{"compound": "BaSrHf2O6 (barium strontium hafnium oxide)", "space_group": "Imm2, No. 44", "system": "at 10 GPa", "method": "DFT (PBEsol)", "remark": "doubtful: two programs disagree under PBEsol", "calculated band gap [eV]": 3.9}
{"compound": "Ge3N4", "space_group": "P31c", "system": "-0.5% biaxial strain in the (0001) plane", "method": "HSE06@PBE", "calculated band gap [eV]": 4.1}
{"compound": "Ta3NbO10", "space_group": "Pm", "method": "PBE0@PBE", "calculated band gap [eV]": 5.5}
{"compound": "WMoS4", "space_group": "Cm", "system": "-2.4% biaxial strain in the (100) plane", "method": "PBE+D3(BJ)", "calculated band gap [eV]": 0.9, "measured": "unstrained WMoS4 (alloy, P63/mmc): band gap 1.4 eV (photoluminescence at ambient conditions)"}
{"compound": "PtSn2Nb2S10 (platinum tin niobium sulfide)", "space_group": "Cm, No. 8", "method": "PBE0@PBE", "remark": "doubtful: the step to a band edge, which was taken from another method's bands, may not hold here", "calculated band gap [eV]": 0.9}
{"compound": "Bi2Te3 (dibismuth tritelluride)", "space_group": "R-3m, No. 166", "method": "DFT-LDA", "calculated band gap [eV]": 0.2, "measured": "band gap 0.13 eV (trigonal)"}
{"compound": "AgCu7O4 (silver copper oxide)", "space_group": "C2/m, No. 12", "system": "+4.5% biaxial strain in the (001) plane", "method": "PBE0", "calculated band gap [eV]": 2.5}
{"compound": "Ca2HfZrO6 (calcium hafnium zirconium oxide)", "space_group": "P4/mmm, No. 123", "system": "on the lattice of Sr2HfZrO6", "method": "HSE06@PBE", "calculated band gap [eV]": 5.3}
{"compound": "Ruddlesden–Popper Sr3Co2O5Cl2", "system": "+1.5% uniaxial strain along [110]", "method": "PBE+D3(BJ)", "calculated band gap [eV]": 0.0}
{"compound": "NbZrTa2Si8 (niobium zirconium tantalum silicide)", "space_group": "Amm2, No. 38", "method": "r²SCAN+SOC", "calculated band gap [eV]": 0.0}
{"compound": "AgPb4O4Cl", "space_group": "P4/n", "system": "-2.25% biaxial strain in the (001) plane, other dimensions held", "method": "DFT-LDA", "calculated band gap [eV]": 2.0}
{"compound": "CaCuP (calcium copper phosphide)", "space_group": "P63/mmc, No. 194", "system": "+1.5% biaxial strain in the (0001) plane", "method": "DFT (PBEsol)", "calculated band gap [eV]": 0.0, "measured": "CaCuP (hexagonal, planar Cu-P sheets, P63/mmc): band gap 0.9 eV (film, optical transmission and reflection)"}